Computed values

Zr2S5 (space group P21/m) / r2SCAN+rVV10 / theoretical band gap: 1.5 eV
Zn3Ge3N4 (space group P2) / r²SCAN / theoretical band gap: 0.0 eV
Mn5Si3N8 (space group P-4) / r²SCAN / theoretical band gap: 0.0 eV
NaSr5Ti4V2N12 (space group P4mm) / GGA-PBEsol / theoretical band gap: 0.0 eV
Ti4Mo (space group I4/m) / GGA-PBEsol / theoretical band gap: 0.0 eV
ZnAl2Se4 (space group C2/m) / r²SCAN / theoretical band gap: 1.6 eV [experimental value: ZnAl2Se4 (I-4): band gap = 3.68 eV (single crystal, 10 K, direct, from A exciton series limit, E||c, excitonic reflection spectra)]
Cu2ZrGeO6 (space group C2/m) / r²SCAN / theoretical band gap: 1.7 eV
Li4NbO5 (space group P-1) / HSE / theoretical band gap: 2.3 eV
CaTiSi2Se6 (space group R3) / r²SCAN / theoretical band gap: 1.1 eV
Mo5O14Cl2 (space group P21) / HSE / theoretical band gap: 2.9 eV
IrSF (space group P41) / r2SCAN+rVV10 / theoretical band gap: 1.0 eV
NaLiMg3S4 (space group P3m1) / r2SCAN+rVV10 / theoretical band gap: 3.5 eV
Fr4RbAu5 (space group I4/m) / r²SCAN / theoretical band gap: 2.1 eV
indium monoiodide (InI) (space group Cmcm) / HSEsol / theoretical band gap: 1.4 eV
germanium(IV) oxide (GeO2) (space group I-42d) / r²SCAN / theoretical band gap: 4.6 eV [experimental value: GeO2 (rutile, P42/mnm): band gap = 4.68 eV (10 K, optical absorption)]
LiMgIrH6 (space group P-43m) / HSE / theoretical band gap: 4.6 eV
diindium pentatelluride(I) (space group Cc) / HSE / theoretical band gap: 1.3 eV
NH4Cu2F5·NH3 (space group Cc) / r2SCAN+rVV10 / theoretical band gap: 1.1 eV
MnSb2Se5 (space group P21/c) / r2SCAN+rVV10 / theoretical band gap: 0.0 eV
MgNiBO4 (space group Pnma) / r2SCAN+U / theoretical band gap: 0.7 eV
Ga3S4 (space group P2/c) / r2SCAN+rVV10 / theoretical band gap: 1.9 eV
LaRhB (space group P21/c) / r²SCAN / theoretical band gap: 0.0 eV
CsTaTe3 (space group P63mc) / HSEsol / theoretical band gap: 0.0 eV
Cs3Ag3Bi2 (space group Cmcm) / HSE / theoretical band gap: 1.0 eV
(H3O)Fe2O(AsF6)4F (space group Pmc21) / r2SCAN+U+rVV10 / theoretical band gap: 3.1 eV
Co3CuSb12 (space group R-3) / HSE / theoretical band gap: 0.0 eV
BiFe3O6 (space group Pna21) / r2SCAN+U / theoretical band gap: 2.4 eV
Ag2MgO2 (space group P-1) / r²SCAN / theoretical band gap: 0.1 eV
RbLi3TiS4 (space group R3m) / HSEsol / theoretical band gap: 3.9 eV
Y2GeTe4 (space group P1) / r2SCAN+rVV10 / theoretical band gap: 0.7 eV
Be7Mn2O11 (space group P21) / HSE / theoretical band gap: 2.2 eV
KYO2 (space group R-3m) / HSE / theoretical band gap: 5.6 eV